We ran GGA-PBE on Al<sub>3</sub>Sb<sub>2</sub>Bi (I-4m2) and found that its hole effective mass (harmonic mean over directions) is 0.096 m0, its polycrystalline shear modulus in the Voigt-Reuss-Hill approximation is 26.79 GPa, its Hill-averaged Young's modulus is 67.26 GPa, its single-crystal elastic constant C11 is 86.76 GPa and its single-crystal elastic constant C12 is 17.78 GPa. When cubic K2SiF6 (Fm-3m) (-0.8% uniaxial strain along [001]) is calculated with HSE06@PBE, the calculated bandgap energy is 9.46 eV. In the lab, unstrained K2SiF6 (Fm-3m) shows an optical gap of 9.6 eV (powder, 7.3 K, exciton peak in synchrotron VUV luminescence excitation spectrum). When BaTi<sub>2</sub>SnS<sub>6</sub> (P4/mmm) (under an applied pressure of 1 GPa) is calculated with GGA-PBE (remark: doubtful), the density of electronic states g(E) within roughly 0.2 eV on either side of the Fermi level is 0.248 states/eV per atom. We ran r²SCAN on Cs<sub>2</sub>HgSe (Fm-3m) (fixed Cs<sub>2</sub>HgTe cell) and found that its Poisson's ratio (Hill) is 0.229, its polycrystalline P-wave velocity is 1.737 km/s, its v<sub>t</sub> (polycrystal) is 1.029 km/s and its Debye temperature from elastic constants is 94.96 K. When FeZn<sub>3</sub>O<sub>4</sub> (Pmn2<sub>1</sub>) is calculated with PBE+U, the net magnetic moment μ is 0.50 Bohr magnetons per atom. When MnTe (R-3m) is calculated with MS2, the net magnetic moment μ is 0.00 Bohr magnetons per atom. We ran GGA-PBE on Sr2NCl (R-3m) (remark: without LO-TO splitting) and found that its ω<sub>max</sub>(Γ) is 374 cm⁻¹. When Ba<sub>2</sub>LaCu<sub>3</sub>O<sub>7</sub> (Pmmm) (+3% (001) biaxial strain) is calculated with GGA-PBE (remark: doubtful), the density of electronic states g(E) within roughly 0.4 eV on either side of the Fermi level is 0.426 states/eV per atom. When InSbSTe<sub>2</sub> (Pm) is calculated with GGA-PBEsol, the mean distance d<sub>avg</sub> of the 6 nearest atoms from the In site is 2.913 Å. We ran PBE+D3(BJ) on TiSn<sub>3</sub>S<sub>3</sub>Se<sub>5</sub> (P3m1) (under biaxial strain of +1% in the (0001) plane, other dimensions fixed) (remark: doubtful: the gap is so narrow that the bands may be inverted) and found that its hole effective mass (harmonic mean over directions) is 0.852 m0. We ran LDA on TaNbC2 (P4/mmm) and found that its density of electronic states g(E) within roughly 0.2 eV on either side of the Fermi level is 0.323 states/eV per atom and its mean magnitude of the group velocity on the Fermi surface is 8.727 10⁵ m/s. We ran HSE06@PBE on Ga3AlP2As2 (Pmm2) (+2% uniaxial strain along [001]) and found that its calculated bandgap energy is 1.77 eV. When Au2S (Pn-3m) is calculated with PET-MAD-S 1.6 (machine-learned potential), the lowest zone-center optical phonon frequency (negative if imaginary) is 18.55 cm⁻¹. When V<sub>6</sub>Pd<sub>16</sub>Ge<sub>7</sub> (I-42m) is calculated with GGA-PBE, the E<sub>f</sub> is -0.30 eV/atom. When MgCdZn2S4 (P3m1) is calculated with HSE06@PBE, the calculated E<sub>g</sub>^dir is 2.581 eV. We ran LDA on epsilon-TiO (remark: doubtful) and found that its density of electronic states g(E) within roughly 0.2 eV on either side of the Fermi level is 0.142 states/eV per atom. When marcasite-type FeSe<sub>2</sub> (Pnnm) (ε_[001] = +3%, uniaxial) is calculated with GGA-PBE (remark: doubtful), the calculated E<sub>g</sub>^dir is 0.905 eV. We ran r²SCAN on Ge<sub>2</sub>V<sub>2</sub>Te<sub>5</sub> (P-3m1) and found that its net magnetic moment μ is 0.46 Bohr magnetons per atom. When MgZn3O4 (C2/m) is calculated with rigid-ion Morse (force field), the mean atomic volume is 9.2 A^3/atom. We ran GGA-PBE on SnSi<sub>4</sub>C<sub>5</sub> (I-4m2) (-1.5% (001) biaxial strain) (remark: doubtful) and found that its average high-frequency dielectric constant is 7.516 and its mean long-wavelength refractive index is 2.741. We ran r²SCAN on CdS (P3m1) (+3% biaxial strain in the (0001) plane, other dimensions held) and found that its hole effective mass (harmonic mean over directions) is 0.384 m0, its strain energy per atom is 17.32 meV atom⁻¹ and its mean in-plane stress (negative in compression) is 3.699 GPa. Experimentally, unstrained CdS (phase not stated) has a hole mass of 0.8 m_e (weighted average). When Ca2MnVO5 (Ima2) is calculated with PBE+U, the E<sub>f</sub> is -2.74 eV/atom. When CsSnBrI2 perovskite (P4/mmm) (-0.75% biaxial strain in the (001) plane) is calculated with r²SCAN, the a is 6.216 Å, the c-axis length is 5.833 Å, the density is 4.312 g cm⁻³, the average nearest-neighbor distance is 3.262 Å, the shortest I–neighbor distance in the first coordination shell is 3.108 Å and the longest I bond length in the first coordination shell is 3.108 Å. When TaW<sub>2</sub>Co<sub>2</sub> (I4/mmm) is calculated with MACE-MPA-0 (machine-learned potential), the polycrystalline shear modulus in the Voigt-Reuss-Hill approximation is 82.84 GPa, the Hill-averaged Young's modulus is 224.1 GPa, the single-crystal elastic constant C11 is 336.5 GPa, the single-crystal elastic constant C12 is 244.8 GPa, the single-crystal elastic constant C13 is 186.1 GPa and the single-crystal elastic constant C33 is 373.0 GPa. When PdPt (Fd-3m) is calculated with MACE-MPA-0 (machine-learned potential), the mean atomic volume is 15.5 A^3/atom. We ran PBE+U on NaVGe<sub>3</sub>O<sub>8</sub> (P-1) and found that its mean atomic volume is 14.9 A^3/atom. We ran GGA-PBE on TeMoO6 (P4/mmm) (remark: doubtful) and found that its E<sub>f</sub> is -1.18 eV/atom. We ran r²SCAN on Hf<sub>2</sub>SnGeO<sub>8</sub> (Cmmm) (+0.75% (010) biaxial strain) and found that its a is 6.678 Å, its unit-cell parameter b is 6.688 Å, its c-axis length is 6.293 Å, its density is 7.992 g cm⁻³, its average nearest-neighbor distance is 1.985 Å and its shortest Hf–neighbor distance in the first coordination shell is 2.069 Å. When Cs<sub>2</sub>Ag<sub>3</sub>CrO<sub>4</sub> (Ibam) is calculated with PBE+U, the mean atomic volume is 21.7 A^3/atom. We ran AM05 on W2Mo3 (R-3m) (at 2.5 GPa) and found that its density of electronic states g(E) within roughly 0.2 eV on either side of the Fermi level is 0.773 states/eV per atom. We ran MACE-MPA-0 (machine-learned potential) on CoInSn<sub>2</sub> (P-6m2) and found that its lowest zone-center optical phonon frequency (negative if imaginary) is 49.60 cm⁻¹. We ran MACE-MPA-0 (machine-learned potential) on Sr<sub>2</sub>ZrTiO<sub>6</sub> (Pmm2) and found that its mean atomic volume is 13.8 A^3/atom.